Simulation summary

We ran r2SCAN on CuY3GeO7 (space group #173) and found that its ΔE_f is -2.9 eV per atom.
When Zn(SeCN)2 (space group P212121) is calculated with r2SCAN, the ΔE_f is 0.1 eV per atom.
We ran PBE on BaSbSe2I (space group #63) and found that its ΔE_f is -1.0 eV per atom.
We ran r2SCAN on ZrNi2Ge (space group #194) and found that its ΔE_f is -0.6 eV per atom.
We ran r2SCAN on ordered ZrTe0.75S0.25 (space group #187) and found that its ΔE_f is -1.2 eV per atom.
We ran r2SCAN on Al2NiZr6 (space group #189) and found that its ΔE_f is -0.4 eV per atom.
When B1 terbium monotelluride is calculated with PBE, the ΔE_f is -1.3 eV per atom. When it is measured, the formation enthalpy is -340 kJ/mol (powder, 298 K, EMF of concentration cells).
We ran r2SCAN on Na2Sr2Ti4VSi2O16(PO4) (space group Pc) and found that its ΔE_f is -3.0 eV per atom.
When MgTl2Se2 (space group #164) is calculated with r2SCAN, the ΔE_f is -0.8 eV per atom.
We ran r2SCAN on AlFe3C (space group #166) and found that its ΔE_f is 0.0 eV per atom.
When zirconium nitride bromide (ZrNBr) (space group #129) is calculated with r2SCAN+rVV10, the ΔE_f is -1.8 eV per atom.
We ran r2SCAN on ScHf3CN3 (space group Pm-3m) and found that its ΔE_f is -1.8 eV per atom.